Q: What does DFT-PBEsol give for trigonal Al3As2P in P3m1 (at 4 GPa)?
A: The volume strain ε_V is -4.605 %.

Task: estimate the DFT (LDA) result for gamma′-Co4N.
Answer: net magnetic moment μ 1.21 Bohr magnetons per atom

Q: What does SevenNet-l3i5 (machine-learned potential) give for ZrPtSi in Pnma?
A: The bulk modulus B is 179 GPa.

Q: What does PET-OMat-S (machine-learned potential) give for monoclinic CdMnSe2 in Cm (+0.8% biaxial strain in the (010) plane)?
A: The cell volume per atom is 28.0 A^3/atom.

Task: estimate the optB88-vdW result for hexagonal O2Si in P6_222 (+1% biaxial strain in the (0001) plane).
Answer: calculated energy gap 5.50 eV
Experimentally, unstrained O2Si (phase not stated) has a band gap of 9.0 eV (300 K).

Q: What does BLYP give for tetragonal Ag3CuNi2Sn2 in P-4m2 (-1.6% biaxial strain in the (001) plane) (remark: doubtful: it relaxed to a cell whose proportions differ from the given one's by over 8%)?
A: The density of states N(E) averaged over approximately E_F ± 0.2 eV is 0.541 states/eV per atom, the strain energy E_s is 1.211 meV atom⁻¹ and the average in-plane normal stress (+ tensile, − compressive) is -0.367 GPa.

Q: What does DFT-PBEsol give for trigonal Ge2Sc2Te5 in P-3m1?
A: The cell volume per atom is 27.6 A^3/atom.

Q: What does PET-OMat-S (machine-learned potential) give for orthorhombic ordered Cd0.5Zn0.5Bi2 in F222?
A: The bulk modulus B is 27 GPa.

Task: estimate the PET-OMAD-S (machine-learned potential) result for delafossite CuN2Ta in R-3m.
Answer: cell volume per atom 12.2 A^3/atom
Experimentally, it has a volume of 12.38 Å³/atom (293 K, diffraction).

Task: estimate the HSE06@PBE result for CdZnGa4O8 in C2/m (+0.5% biaxial strain in the (001) plane).
Answer: calculated energy gap 2.30 eV

Q: What does PET-OMat-S (machine-learned potential) give for rhombohedral ordered SnSe0.5Te0.5 in R-3m?
A: The cell volume per atom is 30.2 A^3/atom.

Task: estimate the DFT-r2SCAN result for cubic Fe4HfY in F-43m.
Answer: density of states N(E) averaged over approximately E_F ± 0.2 eV 0.342 states/eV per atom, spin polarization ratio near the Fermi energy -24.40 % and largest on-site spin moment 2.305 μB